DFT results

SrZnCl4 (I41/a) / r2SCAN meta-GGA / magnetic moment: 0.00 μB/atom
AgBSe2 (Cc) / r2SCAN+rVV10 with the gap of HSE06, with independent particles / highest principal refractive index at 1550 nm: 2.88
Sr2PdO3 (Immm) / HSE06 hybrid DFT / volume: 15.0 Å³/atom [lab value: volume 15.10 Å³/atom (diffraction)]
Ba5In4Te4S7 (Imm2) / Boltzmann equation in r2SCAN / share of the lattice thermal conductivity that is tunnelling between modes at 300 K by the Boltzmann equation in r2SCAN: 10.33 % / ratio of the lattice thermal conductivity in r2SCAN at 300 K in the best direction to that in the worst: 2.92 / lattice thermal conductivity in r2SCAN at 300 K in the worst direction: 0.66 W/(m K) / mean width of the phonons, as a share of their frequency, in r2SCAN at 300 K: 2.3 % / mean lattice thermal conductivity at 300 K by the Boltzmann equation in r2SCAN: 1.15 W/(m K)
Cu2BeSnS4 (I-4), temperature: 600, bands: hse06, carriers: holes, doping: 19 / strained cells' levels (r2SCAN, without spin-orbit coupling) / holes' deformation potential: 1.2 eV
Mn2CoB2 (Cmmm) / Meep, on r2SCAN / wire-grid extinction ratio at 365 nm: 31.9 dB / wire-grid transmittance at 365 nm: 66 %
beta-ditantalum hydride, (111)-oriented surface / r2SCAN meta-GGA / surface energy: 2.59 J/m2
MgCdZn2Se4 (I-42m) / r2SCAN+rVV10 / density: 4.90 g/cm³ / energy above competing phases: 22 meV/atom / cohesive energy: 3.11 eV/atom
TlNb12Te16 (Cm) / r2SCAN+rVV10 / magnetic moment: 0.00 μB/atom
Zn2VO4 (Imma) / harmonic phonons (r2SCAN, with PBEsol+U's Born charges) / zero-point energy by r2SCAN: 63.5 meV per atom / top of the phonon spectrum by r2SCAN: 734 cm⁻¹ / lowest phonon among the waves that double the cell (negative if imaginary) by r2SCAN: 72 cm⁻¹ / ratio of the lowest phonon gap's upper edge to its lower (1 if there is no gap) by r2SCAN: 1.01 / harmonic heat capacity per volume at 298 K by r2SCAN: 3.071 MJ/(m³·K)
Sc6VO12 (R-3) / r2SCAN meta-GGA / largest atomic moment: 0.11 μB / magnetisation: 0.06 T / size of the spin polarisation at Fermi level: 91 % / lead of parallel spins over the best other order: 29 meV per magnetic atom
A15 Zr3Hg, (100)-oriented surface / r2SCAN meta-GGA / surface energy: 1.82 J/m2
Y4Ti3O12 (P1) / r2SCAN meta-GGA / computed least direct gap: 3.52 eV
Mg2GeO4 (P-3m1), (11-20) surface / r2SCAN meta-GGA / surface energy: 1.38 J/m2
Cu2MgSiSeS3 (Pmn21) / r2SCAN+rVV10 / computed Kane energy of the transition across the least direct gap: 0.79 eV
ordered Hf0.5Zr0.5N (R-3m) / r2SCAN meta-GGA / formation energy: -1.92 eV/atom